crystal, space group, system, functional, remark, magnetic moment [μ_B/atom], measured
Yb2CdS4, Fd-3m, -, vdW-DF3-opt2, in its own antiferromagnetic order, 0.00, -
chromium trifluoride, "R-3c, No. 167", -, HSEsol, in its own antiferromagnetic order, 0.00, -
Mn4Nb2O9, "P-3c1, No. 165", -, revPBE, in its own antiferromagnetic order, 0.00, -
gupeiite (triiron silicide), -, -, PBE0, -, 0.05, "saturation moment per atom 1.21 μB (D0_3 (AlFe3 type), 6.5 K)"
vanadium, "Im-3m, No. 229", -, RPBE, -, 0.00, -
Ni3TeO6, R3, -, MS2, -, 0.20, -
CrP4, C2/c, -, RPBE, in its own antiferromagnetic order, 0.00, -
Zr2Co, "I4/mcm, No. 140", -, revTPSS, -, 0.00, -
Ce3Pd3Bi4, "I-43d, No. 220", -, HSE06, -, 0.12, -
hausmannite (trimanganese tetraoxide), -, -, BLYP, in its own antiferromagnetic order, 0.00, "net moment 0.264 μB/atom (the net moment of a spiral magnetic structure, on a single crystal)"
B2 ZrRu, "Pm-3m, No. 221", -, LAK, -, 0.00, -
CeB4, P4/mbm, -, HSE06, -, 0.19, -
Nd3Ni13B2, "P6/mmm, No. 191", -, BLYP, in its own antiferromagnetic order; 4f moments left out, 0.00, "Nd3Ni13B2 (phase not stated): saturation moment per atom 0.381 μB (4.2 K, at 9 T)"
hcp Gd, P63/mmc, -, optB88-vdW, in its own antiferromagnetic order, 0.00, saturation moment per atom 7.6 μB
1T-chromium ditelluride, -, -, vdW-DF2, -, 0.85, saturation moment per atom 0.7 μB (magnetisation)
hauerite (MnS2), Pa-3, -, B3LYP, in its own antiferromagnetic order, 0.00, -
Heusler Co2MnSi, -, -, r2SCANh, -, 1.25, saturation moment per atom 1.27 μB (ground state)
1T-vanadium diselenide, -, -, rev-vdW-DF2, -, 0.19, -
half-Heusler MnNiSb, -, -, PBE+U, -, 1.47, saturation moment per atom 1.28 μB (C1b)
L12 FePt3, Pm-3m, -, PBE0, -, 1.36, "Fe0.25Pt0.75 (alloy, Fm-3m): saturation moment per atom 0.94 μB (4.2 K, magnetization)"
rutile-type ruthenium(IV) oxide, -, -, PBE, -, 0.00, -
FeI2, P-3m1, -, PBE, in its own antiferromagnetic order, 0.00, -
skutterudite LaRu4P12, -, -, AM05, -, 0.00, -
rocksalt thulium monotelluride, -, explicit 4f valence electrons, r2SCAN, in its own antiferromagnetic order, 0.00, -
PdCrO2 delafossite, -, -, LDA, in its own antiferromagnetic order, 0.00, -
barium nickel tungstate, "Fm-3m, No. 225", -, vdW-DF3-opt2, in its own antiferromagnetic order, 0.00, -
C15 ZrZn2, -, -, PBE+D3, -, 0.29, saturation moment per atom 0.04 μB (ground state)
spinel cadmium ferrite, "Fd-3m, No. 227", -, vdW-DF-cx, in its own antiferromagnetic order, 0.00, -
ZrMo2 Laves phase, -, -, r2SCAN+D4, -, 0.00, -
rocksalt samarium monotelluride, -, explicit 4f valence electrons, BLYP, -, 2.99, -
alpha-manganese arsenide, "P63/mmc, No. 194", -, MS2, -, 1.62, "saturation moment per atom 1.7 μB (hexagonal NiAs-type, single crystal, 0 K, magnetization)"
La3Si2, "P4/mbm, No. 127", -, r2SCAN, -, 0.13, -